Calculated properties

We ran DFT-PBE on Sc2MnFeO6 (space group Fm-3m) and found that its magnetic moment per atom is 0.51 μ_B/atom. When CsBa₂AsBr₂ (space group P6̄m2, No. 187) is calculated with DFT-PBE, the compression modulus is 20 GPa. We ran PET-OMat-S (machine-learned potential) on VCrCSi (space group R3m) and found that its C11 is 290.9 GPa, its C12 is 100.1 GPa, its C13 is 137.8 GPa, its C33 is 383.9 GPa and its C44 is -3.97 GPa. When MgCd₅Se₃Te₃ (space group P3m1, No. 156) (uniaxial strain ∥ [0001]: -1%) is calculated with vdW-DF2, the calculated Eg is 0.39 eV. When Zr₂SiN₄ (space group Fd3̄m, No. 227) is calculated with MACE-MPA-0 (machine-learned potential), the compression modulus is 231 GPa. When Pb₂HfO₄ (space group I4/mmm, No. 139) (4 GPa) is calculated with PET-OMAD-S (machine-learned potential), the atomic volume is 14.8 Å^3/atom. We ran PBE+U on EuPt₅Bi (space group R3̄, No. 148) and found that its formation enthalpy is -0.47 eV per atom. We ran DFT-PBEsol on Cs₂LiAlH₆ (space group Fm3̄m, No. 225) and found that its density ρ is 3.561 g/cm³, its mean nearest-neighbor separation is 2.087 Å, its unit-cell parameter a is 8.293 Å and its mean Li-site bond distance (CN = 6) is 2.340 Å. We ran DFT-PBEsol on SnGe₃Si₂N₈ (space group Pm, No. 6) and found that its unit-cell parameter a is 7.944 Å, its cell length b is 3.077 Å, its length of lattice vector c is 8.071 Å, its density ρ is 4.871 g/cm³, its mean nearest-neighbor separation is 1.802 Å and its lattice angle β of the conventional cell is 119.3 deg. We ran DFT-PBEsol on WNb₃ (space group R3̄m, No. 166) and found that its D(E) averaged from about 0.2 eV below to about 0.2 eV above EF is 1.088 states/eV per atom and its average vF is 5.714 10⁵ m/s. We ran DFT-PBE on ordered In₀.₂₅Ga₀.₇₅As (space group Amm2, No. 38) (remark: doubtful: it includes the strain energy of another functional's geometry) and found that its formation enthalpy is -0.29 eV per atom. We ran DFT-PBEsol on MoNiGeSi (space group P21/m) (remark: doubtful: it includes the strain energy of another functional's geometry) and found that its formation enthalpy is -0.30 eV per atom. We ran PET-OMat-S (machine-learned potential) on Ti₃Zn (space group Pmm2, No. 25) (-1.5% (001) biaxial strain) and found that its strain energy per atom is 3.418 meV atom⁻¹ and its half-trace of the in-plane stress tensor (compression negative) is -1.993 GPa. When AlCoTeSe (space group P3m1, No. 156) is calculated with DFT (LDA), the atomic volume is 18.0 Å^3/atom. When TiRh3 (space group Pm-3m) is calculated with PBEsol+SOC, the calculated Eg is 0.00 eV. When TiRh3 (Pm-3m) is measured, the band gap is 0 eV (a metal, no gap). We ran DFT-PBE on Na₂CoNiO₄ (space group P3̄m1, No. 164) and found that its formation enthalpy is -1.21 eV per atom. When VMoN₂ (space group P6₃/mmc, No. 194) (in the MnMoN₂ lattice) is calculated with hybrid DFT (HSE06), the calculated Eg is 0.00 eV. We ran DFT-PBEsol on NiCoO2 (space group R-3m) and found that its atomic volume is 9.3 Å^3/atom. We ran PW91 on CoCu (space group Pm3̄m, No. 221) and found that its D(E) averaged from about 0.2 eV below to about 0.2 eV above EF is 0.849 states/eV per atom, its average vF is 3.302 10⁵ m/s, its spin polarization near EF is -68.50 % and its max. atomic spin moment ms is 1.425 μB. When Ba2TiTaO6 (space group P4/mmm) is calculated with MACE-MPA-0 (machine-learned potential) (remark: without LO-TO splitting), the ω_max(Γ) is 485 1/cm. We ran DFT-PBEsol on FePO₃ (space group R3m, No. 160) and found that its magnetic moment per atom is 0.00 μ_B/atom. When BaTaO3 (space group Pm-3m) is calculated with DFT (LDA), the atomic volume is 13.2 Å^3/atom. We ran DFT-PBE on W₅Mo₂ (space group I4/mmm, No. 139) (-1.2% (001) biaxial strain) and found that its D(E) averaged from about 0.2 eV below to about 0.2 eV above EF is 0.511 states/eV per atom, its strain energy per atom is 8.194 meV atom⁻¹ and its half-trace of the in-plane stress tensor (compression negative) is -6.651 GPa. We ran PET-MAD-S 1.6+D3(BJ) (machine-learned potential) on WMo₃S₃Se₅ (space group P3m1, No. 156) (+3% (0001) biaxial strain) and found that its strain energy per atom is 23.45 meV atom⁻¹ and its half-trace of the in-plane stress tensor (compression negative) is 6.106 GPa. When CrFeNiZn (space group P4mm, No. 99) is calculated with DFT-PBEsol, the D(E) averaged from about 0.2 eV below to about 0.2 eV above EF is 1.369 states/eV per atom, the average vF is 1.703 10⁵ m/s, the spin polarization near EF is -5.06 % and the max. atomic spin moment ms is 2.593 μB. We ran DFT (r2SCAN) on Ti5RuAlC3 (space group R3m) (+3% uniaxial strain along [0001]) and found that its atomic volume is 12.9 Å^3/atom. We ran DFT-PBEsol on ordered NbAs₀.₅P₀.₅ (space group Imm2, No. 44) (+1.5% strain along the [001] axis, no transverse cell relaxation) and found that its strain energy per atom is 2.598 meV atom⁻¹ and its tension-positive uniaxial stress is 3.703 GPa. We ran DFT (LDA) on O3-lithium cobalt oxide (uniaxial strain ∥ [0001]: +1.5%) and found that its atomic volume is 7.8 Å^3/atom. In experiments on unstrained LiCoO2 (R-3m), the volume is 8.06 Å³/atom (diffraction). When ordered Mo₀.₂₅W₀.₇₅S₂ (space group Imm2, No. 44) (biaxially strained by -3% in the (010) plane, cell otherwise fixed) is calculated with PBE+D3(BJ), the mean nearest-neighbor separation is 2.386 Å, the min. Mo–1NN distance is 2.381 Å and the first-shell Mo bond distance (max.) is 2.385 Å. When Rb2Sn2O5 (space group P4/mmm) (+2.4% uniaxial strain along [100], other dimensions held) is calculated with SevenNet-0 (machine-learned potential), the strain energy per atom is 4.350 meV atom⁻¹ and the tension-positive uniaxial stress is 3.407 GPa. We ran RPBE on HfNbCN (space group P2/m, No. 10) and found that its D(E) averaged from about 0.4 eV below to about 0.4 eV above EF is 0.324 states/eV per atom. We ran DFT-PBE on Mg2Bi (space group P6/mmm) (remark: without LO-TO splitting) and found that its ω_max(Γ) is 240 1/cm.